Within PET-MAD-S 1.6 (machine-learned potential), intermetallic NbWRhAl (No. 99) (remark: without LO-TO splitting) is found to have a highest zone-center phonon of 316 cm⁻¹.

D1a WNi4 (-2.4% [110] uniaxial strain) was studied in PBEsol (remark: without LO-TO splitting), where its highest zone-center phonon equals 282 cm⁻¹.

anatase-type tin dioxide (No. 141) was studied in PET-OMat-S (machine-learned potential) (remark: without LO-TO splitting), where its highest zone-center phonon equals 699 cm⁻¹. Experiment gives SnO2 (rutile, P42/mnm) a highest zone-centre phonon of 782 cm⁻¹ (single crystal, B2g, Raman active).

Within PET-OMat-S (machine-learned potential), In3AlNAs3 (Cm) (on the lattice of In3AlNP3) (remark: without LO-TO splitting) is found to have a highest zone-center phonon of 494 cm⁻¹.

Y6C3Se2S (No. 12) (1.5 GPa) was studied in PBEsol (remark: without LO-TO splitting), where its highest zone-center phonon equals 462 cm⁻¹.

Ti4LiCu (Cmmm) was studied in r²SCAN (remark: without LO-TO splitting), where its highest zone-center phonon equals 467 cm⁻¹.

Within HSE06, intermetallic CaLaPdZn2 (No. 44) (+2.4% (100) biaxial strain) (remark: without LO-TO splitting) is found to have a highest zone-center phonon of 203 cm⁻¹.

intermetallic Ti2NbBi (No. 123) was studied in r²SCAN (remark: without LO-TO splitting), where its highest zone-center phonon equals 246 cm⁻¹.

Within MACE-MPA-0 (machine-learned potential), intermetallic CaPtZn2 (No. 123) (remark: without LO-TO splitting) is found to have a highest zone-center phonon of 235 cm⁻¹.

D022 NbAl3 (I4/mmm) (-1.5% uniaxial strain along [100], other dimensions held) was studied in PBEsol (remark: without LO-TO splitting), where its highest zone-center phonon equals 371 cm⁻¹.

ZnHg3S2Te2 (No. 160) was studied in r²SCAN (remark: without LO-TO splitting), where its highest zone-center phonon equals 271 cm⁻¹.

zircon-type bismuth vanadate (+1.5% (001) biaxial strain) was studied in r²SCAN (remark: without LO-TO splitting), where its highest zone-center phonon equals 865 cm⁻¹. As measured, unstrained BiVO4 (I41/amd) has a highest zone-centre phonon of 858 cm⁻¹ (Raman).

Cd3HgSeTe3 (No. 160) was studied in LDA (remark: without LO-TO splitting), where its highest zone-center phonon equals 175 cm⁻¹.

Within PBEsol, W3Si4 (tungsten silicide) (No. 139) ([110]–[001] shear strain: +3.38%) (remark: without LO-TO splitting) is found to have a highest zone-center phonon of 441 cm⁻¹.

ZrNbSi (zirconium niobium silicide) (No. 46) was studied in PBEsol (remark: without LO-TO splitting), where its highest zone-center phonon equals 387 cm⁻¹.

Within HSE06, ilmenite-type zinc metasilicate (No. 148) (-0.75% [1-100] uniaxial strain) (remark: without LO-TO splitting) is found to have a highest zone-center phonon of 807 cm⁻¹.

Li2InBr3 (lithium indium bromide) (No. 115) (4 GPa) was studied in PBEsol (remark: without LO-TO splitting), where its highest zone-center phonon equals 461 cm⁻¹.

Within r²SCAN, gurimite (barium orthovanadate) (remark: without LO-TO splitting) is found to have a highest zone-center phonon of 872 cm⁻¹.

L12 PtPd3 (No. 221) ((001)-plane biaxial strain: -3%, cell clamped out of plane) was studied in LDA (remark: without LO-TO splitting), where its highest zone-center phonon equals 272 cm⁻¹.

Within PBEsol, intermetallic HfCuRhIn (No. 216) (remark: without LO-TO splitting) is found to have a highest zone-center phonon of 172 cm⁻¹.

Within PET-MAD-S 1.6 (machine-learned potential), CsKGaInCl6 (No. 146) (remark: without LO-TO splitting) is found to have a highest zone-center phonon of 254 cm⁻¹.

weberite-type La3TaO7 (+1% [100] uniaxial strain) was studied in PBEsol (remark: without LO-TO splitting), where its highest zone-center phonon equals 844 cm⁻¹.

Sc2AgC (R-3m) was studied in PBEsol (remark: without LO-TO splitting), where its highest zone-center phonon equals 490 cm⁻¹.

Sn3Ge2Si (P3m1) was studied in LDA (remark: without LO-TO splitting), where its highest zone-center phonon equals 347 cm⁻¹.

Within r²SCAN, Cd3ZnS3Te (No. 156) (-3% (0001) biaxial strain) (remark: without LO-TO splitting) is found to have a highest zone-center phonon of 328 cm⁻¹.

Within SevenNet-0 (machine-learned potential), Ca3InO (calcium indium oxide) (No. 221) (remark: without LO-TO splitting) is found to have a highest zone-center phonon of 227 cm⁻¹.

Within PBEsol, Hf2CN4 (No. 164) (remark: without LO-TO splitting) is found to have a highest zone-center phonon of 2122 cm⁻¹.

intermetallic Zn3GaAl (No. 186) was studied in PET-OMat-S (machine-learned potential) (remark: without LO-TO splitting), where its highest zone-center phonon equals 219 cm⁻¹.

Within HSE06, Cu2InGaS4 (copper indium gallium sulfide) (No. 82) (remark: without LO-TO splitting) is found to have a highest zone-center phonon of 343 cm⁻¹.

intermetallic AuAg4In (No. 156) was studied in PBEsol (remark: without LO-TO splitting), where its highest zone-center phonon equals 175 cm⁻¹.

Within rigid-ion Morse (force field), BaSr2NiO4 (barium strontium nickel oxide) (No. 15) (5 GPa) (remark: without LO-TO splitting) is found to have a highest zone-center phonon of 699 cm⁻¹.

Within PBEsol, WV2N (C2/m) (remark: without LO-TO splitting) is found to have a highest zone-center phonon of 735 cm⁻¹.